Calculated properties

Q: What does HSE06@PBE give for an isolated sheet of AlGa5Se6 (isotropic in-plane strain of +0.75%)?
A: The theoretical E_g^dir is 2.629 eV.

Q: What does HSE06@PBE give for ordered In0.25Ga0.75N (space group Cm, no. 8) ((100) plane strained biaxially by -1%)?
A: The theoretical E_g^dir is 1.982 eV.
Experimentally, In0.25Ga0.75N (alloy, wurtzite, P63mc) has a band gap of 2.71 eV (film, spectroscopic ellipsometry).

Task: estimate the GGA-PBEsol result for Cu12As4S13 (space group I-43m) (+1% biaxial strain in the (001) plane).
Answer: cell volume per atom 17.6 A^3/atom
In experiments on unstrained Cu12As4S13 (I-43m), the volume is 18.24 Å³/atom (diffraction).

Task: estimate the GGA-PBEsol result for ordered AlSb0.75P0.25 (space group P-43m, no. 215) (+1% strain applied along the [111] axis) (remark: doubtful).
Answer: mean clamped-ion dielectric constant 11.47

Q: What does PBE+D3(BJ) give for ordered WS0.25Se1.75 (space group Pm, no. 6) (shear strain of +2.4% between the [010] and [001] directions)?
A: The hole conductivity effective mass (directional harmonic mean) is 0.812 m_e, the E_strained − E_unstrained is 0.796 meV atom⁻¹ and the τ_shear is 0.536 GPa.

Q: What does GGA-PBE give for NiTiF6 (space group Fm-3m, no. 225)?
A: The incompressibility is 89 GPa.

Q: What does GGA-PBEsol give for MgSiNSb (space group P3m1, no. 156) (-1% strain applied along the [0001] axis)?
A: The cell volume per atom is 19.4 A^3/atom.

Q: What does r²SCAN give for Al8C3Si3 (space group C2/m, no. 12) (remark: doubtful: it includes the strain energy of another functional's geometry)?
A: The heat of formation is 0.15 eV atom⁻¹.

Q: What does LDA give for GeSiN2O (space group Cm, no. 8) ((100) plane strained biaxially by -1.5%)?
A: The hole conductivity effective mass (directional harmonic mean) is 1.817 m_e.

Q: What does LDA give for rock-salt SiC (space group Fm-3m)?
A: The cell volume per atom is 8.1 A^3/atom.
In the lab, SiC (R3m) shows a volume of 10.35 Å³/atom (diffraction).

Q: What does GGA-PBE give for Mn2FeZnC (space group P4/mmm, no. 123) (+0.8% strain applied along the [001] axis)?
A: The cell volume per atom is 11.3 A^3/atom.

Q: What does SevenNet-0 (machine-learned potential) give for TiNbMo2 (space group Imm2, no. 44)?
A: The cell volume per atom is 16.5 A^3/atom.

Q: What does rev-vdW-DF2 give for zinc metastannate (ZnSnO3) (space group R3m, no. 160) ((0001) plane strained biaxially by +2.4%)?
A: The cell volume per atom is 12.3 A^3/atom.

Q: What does SevenNet-0 (machine-learned potential) give for laffittite (AgHgAsS3) ((010) plane strained biaxially by -0.8%)?
A: The cell volume per atom is 23.8 A^3/atom.
In experiments on unstrained AgHgAsS3 (Cc), the volume is 21.86 Å³/atom (diffraction).

Task: estimate the GGA-PBE result for Pd2PtNi5 (space group P4/mmm, no. 123) (lattice parameters set to Mn2PtNi5 values).
Answer: DOS within ~0.2 eV of E_F 1.491 states/eV per atom, degree of spin polarisation around E_F -68.90 % and maximum local spin moment 0.709 Bohr magnetons

Task: estimate the PBE0@PBE result for In2AlBN4 (space group Pm, no. 6).
Answer: theoretical E_g^dir 2.437 eV